Calculated properties

| Formula | Symmetry | Case | measured | Theory | Remark | Result |
|---|---|---|---|---|---|---|
| In4AlPSb4 | Cm | - | - | GAM | - | calculated energy gap between occupied and unoccupied states 0.136 eV |
| wurtzite indium arsenide | P6$_3$mc | $\mathrm{Pd_{In}}$ defect, 12.5% Pd-doped | - | HSE06 | - | calculated energy gap between occupied and unoccupied states 0.000 eV |
| InGa5Sb6 | P1 | Pb substituting for In, 1 in 4 | - | PBEsol | - | calculated energy gap between occupied and unoccupied states 0.000 eV |
| Li3SbNi2O6 | C2/m | neutral Li-on-Ni antisite, 36-atom cell | - | r2SCAN0 | - | calculated energy gap between occupied and unoccupied states 2.781 eV; net spin magnetization integrated over the cell 9 μB; maximum site-projected spin moment 1.766 μB |
| orthorhombic Ag$_2$SnSe$_3$ | Fdd2 | $\mathrm{Na_{Ag}}$ defect (site 1 of 3), on 1 of 8 sublattice sites | - | MS-PBEl | doubtful: the k-points may have missed a band edge, or a crossing of bands | calculated energy gap between occupied and unoccupied states 0.022 eV |
| orthorhombic Ca$_3$MnN$_3$ | Cmcm | $\mathrm{Va_{N}}^{0}$ defect (6-fold site), 56-atom host supercell | - | LDA | - | calculated energy gap between occupied and unoccupied states 0.000 eV |
| thortveitite-type Sc2Ge2O7 | C2/m | Ru substituting for Ge, 1 in 6 | - | r2SCAN | - | calculated energy gap between occupied and unoccupied states 1.275 eV |
| Mn$_2$CoO$_6$ | - | $\mathrm{Va_{O}}^{0}$ defect (next to 1 Co and 2 Mn) in a sheet, 27-atom host supercell | - | PBEsol | not the ground state | calculated energy gap between occupied and unoccupied states 0.000 eV |
| trigonal Bi$_4$As$_2$S$_3$ | P$\bar{3}$m1 | - | - | DD-RSH-CAM+SOC | - | calculated energy gap between occupied and unoccupied states 0.072 eV |
| trigonal MoSSe | P3m1 | $\mathrm{Bi_{Se}}$ defect (site 3 of 3), on 1 of 12 sublattice sites | - | HSE06+D3(BJ) | - | calculated energy gap between occupied and unoccupied states 0.000 eV |
| Ga5AlN5As | P3m1 | neutral As vacancy, 48-atom cell | - | r2SCAN | - | calculated energy gap between occupied and unoccupied states 0.000 eV |
| hexagonal ordered MoS$_{0.5}$Te$_{1.5}$ | P$\bar{6}$m2 | - | - | rVV10 | - | calculated energy gap between occupied and unoccupied states 0.000 eV |
| triclinic As$_2$SSe$_2$ | P$\bar{1}$ | $\mathrm{Sn_{As}}$ defect (next to 3 Se), on 1 of 12 sublattice sites | - | rev-vdW-DF2 | - | calculated energy gap between occupied and unoccupied states 0.000 eV |
| In7N2PAs4 | Imm2 | neutral As vacancy (site 4 of 4), 28-atom cell | - | r2SCAN+rVV10 | - | calculated energy gap between occupied and unoccupied states 0.000 eV |
| stannite Cu$_2$CdSnTe$_4$ | - | $\mathrm{Ta_{Cd}}$ defect, on 1 of 4 sublattice sites | - | HSE06 | - | calculated energy gap between occupied and unoccupied states 0.000 eV |
| Cd7SnS2Se6 | P1 | neutral Se-on-S antisite (next to 6 Cd), 32-atom cell | - | LDA | - | calculated energy gap between occupied and unoccupied states 0.000 eV |
| monoclinic Sr$_4$PSbI$_2$ | P2/m | $\mathrm{Sn_{Sb}}$ defect, on 1 of 4 sublattice sites | - | PBEsol | - | calculated energy gap between occupied and unoccupied states 0.214 eV |
| galena (lead sulfide) | Fm$\bar{3}$m | $\mathrm{Ir_{Pb}}$ defect, 25% Ir-doped | - | r2SCAN | - | calculated energy gap between occupied and unoccupied states 0.000 eV |
| wurtzite-stannite MgCu$_2$SiS$_4$ | - | $\mathrm{W_{Cu}}$ defect, on 1 of 8 sublattice sites | - | RS-DDH | - | calculated energy gap between occupied and unoccupied states 1.260 eV; net spin magnetization integrated over the cell 1 μB; maximum site-projected spin moment 0.544 μB |
| monoclinic ordered Ge$_{2.5}$Si$_{4.5}$C | Pm | - | - | SCAN | - | calculated energy gap between occupied and unoccupied states 0.000 eV |
| rhombohedral Sc$_3$VO$_6$ | R$\bar{3}$ | $\mathrm{Zr_{Sc}}$ defect, 8.33% Zr-doped | - | r2SCANh | - | calculated energy gap between occupied and unoccupied states 0.233 eV; net spin magnetization integrated over the cell 9 μB; maximum site-projected spin moment 2.122 μB |
| NaCuMnSe2 | Cm | neutral Se-on-Cu antisite, 30-atom cell | - | BEEF-vdW | - | calculated energy gap between occupied and unoccupied states 0.059 eV |
| trigonal ZrSnS$_2$Se$_2$ | P$\bar{3}$m1 | $\mathrm{Al_{Sn}}$ defect, on 1 of 4 sublattice sites | - | LDA | - | calculated energy gap between occupied and unoccupied states 0.000 eV |
| monoclinic ordered GaAs$_{0.75}$Sb$_{0.25}$ | Cm | $\mathrm{Si_{Ga}}$ defect (site 3 of 8), on 1 of 24 sublattice sites | - | HSE06 | - | calculated energy gap between occupied and unoccupied states 0.000 eV |
| cubic tin disulfide | Fd$\bar{3}$m | $\mathrm{Fe_{Sn}}$ defect, 25% Fe-doped | - | HSE06 | - | calculated energy gap between occupied and unoccupied states 0.697 eV; net spin magnetization integrated over the cell 2 μB; maximum site-projected spin moment 2.502 μB |
| tetragonal FeGaAl | I4mm | $\mathrm{Fe_{Ga}}^{0}$ defect, 27-atom host supercell | - | HSE06 | doubtful: the moment doesn't fit the electron count, so bands are partly filled on this k-mesh | calculated energy gap between occupied and unoccupied states 0.000 eV; net spin magnetization integrated over the cell 4.5 μB; maximum site-projected spin moment 2.951 μB |
| α-molybdenum trioxide | - | $\mathrm{As_{Mo}}$ defect, 25% As-doped | - | rVV10 | - | calculated energy gap between occupied and unoccupied states 0.000 eV |
| rhombohedral InMn$_2$GaO$_6$ | R3 | $\mathrm{Va_{In}}^{0}$ defect, 40-atom host supercell | - | WC | - | calculated energy gap between occupied and unoccupied states 0.000 eV |
| orthorhombic PbSnS$_3$ | Pnma | $\mathrm{Bi_{Sn}}$ defect, on 1 of 8 sublattice sites | - | vdW-DF-C09 | - | calculated energy gap between occupied and unoccupied states 0.000 eV |
| LiFePO4 | Cmcm | - | LiFePO4 (olivine, orthorhombic, Pnma): ordered moment 4.09 μB (for Fe, quoted from earlier work) | HISS | - | calculated energy gap between occupied and unoccupied states 4.941 eV; maximum site-projected spin moment 3.607 μB |
| rhombohedral BeZn$_4$S$_3$Te$_2$ | R3m | $\mathrm{Ag_{Zn}}$ defect (site 3 of 4), 6.25% Ag-doped | - | HSE06 | - | calculated energy gap between occupied and unoccupied states 0.000 eV |
| InGa7PSb7 | Cm | - | - | PBEsol | - | calculated energy gap between occupied and unoccupied states 0.018 eV |